Calculated properties

Q: What does PET-OMat-S (machine-learned potential) give for GdCuAl (space group P63/mmc)?
A: The volume is 20 Å³/atom.

Q: What does PBE give for ordered Zn0.5Cd0.5S0.5Se0.5 (space group Pm) (ε_[010] = -1%, uniaxial)?
A: The volume is 25 Å³/atom.

Q: What does PBEsol give for D022-TiGa3?
A: The resistivity times mean free path, ρλ (in the basal plane) is 13.86 10⁻¹⁶ Ω m² and the resistivity times mean free path, ρλ (along c) is 15.19 10⁻¹⁶ Ω m².

Task: estimate the PBE result for CaLaSn2O6 (space group R32).
Answer: density 5.961 g/cm³, mean distance to the nearest neighbour 2.195 Å, lattice constant a 5.886 Å, lattice constant c 14.27 Å and mean distance from the Ca site to its 3 nearest neighbours 2.335 Å

Q: What does PBE give for FeSb3 skutterudite (ε_[111] = -2.4%, uniaxial)?
A: The density of states within about 0.4 eV of the Fermi level is 0.733 states/eV per atom, the spin polarisation near the Fermi level is -67.10 %, the largest spin moment on one atom is 1.003 μB, the energy relative to the unstrained cell is 4.004 meV/atom and the uniaxial stress, positive in tension is -2.159 GPa.

Q: What does PET-OMAD-S (machine-learned potential) give for GaAl2N3 (space group P3m1)?
A: The volume is 11 Å³/atom.

Q: What does MACE-MPA-0 (machine-learned potential) give for ordered CuS0.5Se0.5 (space group P3m1)?
A: The volume is 19 Å³/atom.

Q: What does GW (G0W0 from LDA) give for 3C-SiC (space group F-43m) ((001)-plane biaxial strain: +1.5%)?
A: The theoretical band gap is 2.0 eV.
In experiments on unstrained SiC (3C, zincblende, F-43m), the band gap is 2.4 eV (298 K).

Q: What does PBE give for InGaAsBi (space group Pmm2)?
A: The density is 6.180 g/cm³, the mean distance to the nearest neighbour is 2.660 Å, the lattice constant a is 4.404 Å, the lattice constant b is 4.479 Å, the lattice constant c is 6.381 Å and the mean distance from the Bi site to its 4 nearest neighbours is 2.830 Å.

Task: estimate the r2SCAN result for ordered Sn1.5Ge1.5As4 (space group R-3m) (under 1 GPa pressure).
Answer: volume 24 Å³/atom

Task: estimate the WC result for α-Sn (under 3 GPa pressure).
Answer: volume 33 Å³/atom
When Sn (Fd-3m) at ambient pressure is measured, the volume is 34.19 Å³/atom (diffraction).

Task: estimate the PBEsol result for Mn3Ir2Al3 (space group P-6m2).
Answer: magnetic moment 1.2 μB/atom

Q: What does PBEsol give for Pd3Au3Sn2 (space group Pmm2) (under 12 GPa pressure)?
A: The theoretical band gap is 0.0 eV.

Q: What does PBE give for MgGeO3 (space group Cm) (remark: doubtful: the gap is so narrow that the bands may be crossed or inverted)?
A: The theoretical band gap is 0.1 eV.
As measured, MgGeO3 (Pbca) has an optical gap of 5.68 eV (polycrystal, 295 K, diffuse reflectance).

Task: estimate the PBE result for SrZn2 (space group Fd-3m).
Answer: density 5.218 g/cm³, mean distance to the nearest neighbour 3.075 Å, lattice constant a 8.223 Å and mean distance from the Zn site to its 6 nearest neighbours 2.907 Å

Task: estimate the PET-MAD-S 1.6 (machine-learned potential) result for MgZr (space group P-6m2).
Answer: lowest optical phonon at the zone centre (negative if imaginary) 102.9 cm⁻¹